Pd8Te (I4/mmm), -2% uniaxial strain along [001] by DFT (r2SCAN) => lowest zone-center optical phonon frequency (negative if imaginary) 69.20 cm⁻¹
La$_{3}$P$_{2}$S (P$\bar{3}$m1, no. 164) by hybrid DFT (HSE06) (remark: without LO-TO splitting) => highest optical phonon frequency at Γ 275 cm⁻¹
InBi (I4/m) by DFT (PBEsol) (remark: without LO-TO splitting) => highest optical phonon frequency at Γ 105 cm⁻¹
NaCaAs (F-43m) by DFT (PBEsol) => cell volume per atom 27.1 Å3/atom
CdCo3Ge2 (P6/mmm) by MACE-MPA-0 (machine-learned potential) (remark: without LO-TO splitting) => highest optical phonon frequency at Γ 265 cm⁻¹
Zn$_{5}$Cd$_{2}$BeSe$_{8}$ (R3m, no. 160) by DFT (PBEsol) (remark: without LO-TO splitting) => highest optical phonon frequency at Γ 526 cm⁻¹
Mg3Zn4S5Se2 (R3m) by DFT (PBEsol) => hole conductivity effective mass (directional harmonic mean) 0.644 m₀, VRH shear modulus G 22.52 GPa, polycrystalline Young's modulus (Hill) 60.45 GPa, elastic tensor component C$_{11}$ 97.40 GPa, elastic tensor component C$_{12}$ 49.03 GPa
NiInBi (P63mc) by PET-OMat-S (machine-learned potential) (remark: without LO-TO splitting) => highest optical phonon frequency at Γ 178 cm⁻¹
Sn2PbSi (I-42d) by DFT (LDA) => density of states N(E) averaged over approximately E$_{F}$ ± 0.4 eV 0.071 states/eV per atom, VRH shear modulus G 30.79 GPa, polycrystalline Young's modulus (Hill) 76.79 GPa, elastic tensor component C$_{11}$ 80.08 GPa, elastic tensor component C$_{12}$ 34.95 GPa, elastic tensor component C$_{13}$ 36.31 GPa
zinc germanium phosphide (P$\bar{4}$m2, no. 115), +3% (001) biaxial strain, out-of-plane dimension fixed by DFT (LDA) => energy difference ΔE with respect to the unstrained lattice 20.05 meV/atom, average of the two in-plane principal stresses (tension taken as positive) 5.210 GPa
cesium aluminate (I4$_{1}$/amd, no. 141) by DFT (LDA) => cell volume per atom 16.2 Å3/atom; vs measured: CsAlO2 (Fd-3m): volume 16.60 Å³/atom (diffraction)
Hf2CN (I41/amd) by TM => cell volume per atom 11.9 Å3/atom
Y3Ag2 (Cmmm) by SOGGA => E$_{f}$ -0.19 eV per atom
Zn8Sn3GeO16 (Cm) by rigid-ion Morse (force field) => θ$_{D}$ from the mean sound velocity 415.8 K
Hf3Ni2Ga (P4/mmm) by HISS => cell volume per atom 16.7 Å3/atom
Sr$_{2}$Li$_{2}$PAs (P$\bar{6}$m2, no. 187) by hybrid DFT (HSE06) => unit-cell edge length a 4.420 Å, unit-cell parameter c 8.112 Å, mass density 3.569 g/cm³, average nearest-neighbour interatomic distance 2.782 Å
AlGa$_{2}$In$_{3}$Sb$_{6}$ (P$\bar{4}$m2, no. 115) by PET-OMat-S (machine-learned potential) => cell volume per atom 33.2 Å3/atom
InCuZnZr (F$\bar{4}$3m, no. 216) by DFT (r2SCAN) => cell volume per atom 17.1 Å3/atom
Cu$_{2}$Si$_{2}$S$_{3}$O$_{3}$ (Pmm2, no. 25) by rVV10 (remark: doubtful: the cell and its end members may not have kept one structure) => enthalpy of mixing ΔH$_{mix}$ from the Pmma end members CuSiO$_{3}$ and CuSiS$_{3}$ 107.9 meV/atom
Sn$_{3}$STe$_{3}$Se$_{2}$ (P1, no. 1) by DFT (LDA) (remark: doubtful: it includes the strain energy of another functional's geometry) => enthalpy of mixing ΔH$_{mix}$ from the R3 end members Sn$_{3}$SSe$_{5}$ and Sn$_{3}$STe$_{5}$ 23.14 meV/atom
Ag$_{2}$ZrHf (P4mm, no. 99) by PET-OMAD-S (machine-learned potential) => cell volume per atom 19.1 Å3/atom
gallium vanadate (Cmcm, no. 63) by PET-OMAD-S (machine-learned potential) => VRH shear modulus G 57.57 GPa, polycrystalline Young's modulus (Hill) 144.6 GPa, maximum phonon frequency at Γ (simulation cell) 941.8 cm⁻¹, Poisson's ratio (Hill) 0.256, speed of sound (longitudinal, polycrystalline) 6.286 km s⁻¹, polycrystalline shear wave velocity 3.599 km s⁻¹
Al$_{3}$B$_{2}$As$_{5}$ (R3m, no. 160) by DFT (r2SCAN) (remark: without LO-TO splitting) => highest optical phonon frequency at Γ 639 cm⁻¹
epsilon-Fe2N-type divanadium carbide by PET-OMat-S (machine-learned potential) => cell volume per atom 11.0 Å3/atom; vs measured: V2C (Pbcn): volume 10.99 Å³/atom (diffraction)
Ir$_{5}$V$_{3}$ (Amm2, no. 38) by DFT (r2SCAN) => density of states N(E) averaged over approximately E$_{F}$ ± 0.2 eV 0.743 states/eV per atom
InCl$_{2}$Br (C2/m, no. 12), [010], [001] shear strain component = +4.5% by PET-OMat-S+D3(BJ) (machine-learned potential) (remark: without LO-TO splitting) => highest optical phonon frequency at Γ 269 cm⁻¹
RhIrRuW (Pmmm, no. 47), lattice parameters set to WRuIrCo values by hybrid DFT (HSE06) => density of states N(E) averaged over approximately E$_{F}$ ± 0.2 eV 0.283 states/eV per atom, avg. Fermi velocity v$_{F}$ 7.927 10⁵ m/s
AlGa$_{2}$InSb$_{2}$As$_{2}$ (Cm, no. 8) by DFT (r2SCAN) => lowest zone-center optical phonon frequency (negative if imaginary) 48.62 cm⁻¹
TaHf$_{2}$ZrN$_{4}$ (P2/m, no. 10) by DFT (PBEsol) (remark: without LO-TO splitting) => highest optical phonon frequency at Γ 571 cm⁻¹
Ag$_{3}$Mn$_{3}$O$_{4}$ (R$\bar{3}$m, no. 166) by DFT (LDA) (remark: not the ground state) => density of states N(E) averaged over approximately E$_{F}$ ± 0.2 eV 0.445 states/eV per atom, spin polarization ratio near the Fermi energy -61.78 %, maximum local spin moment 4.006 μ_B
PdKCsI$_{3}$Cl (Pm, no. 6) by DFT (PBEsol) => CBM effective mass 0.66 m₀
WTa$_{3}$Hf$_{2}$C$_{6}$ (P$\bar{3}$m1, no. 164) by DFT (PBEsol) => elastic tensor component C$_{33}$ 563.7 GPa, elastic tensor component C$_{44}$ 261.6 GPa, Poisson's ratio (Hill) 0.219, speed of sound (longitudinal, polycrystalline) 6.546 km s⁻¹, polycrystalline shear wave velocity 3.928 km s⁻¹, θ$_{D}$ from the mean sound velocity 578.3 K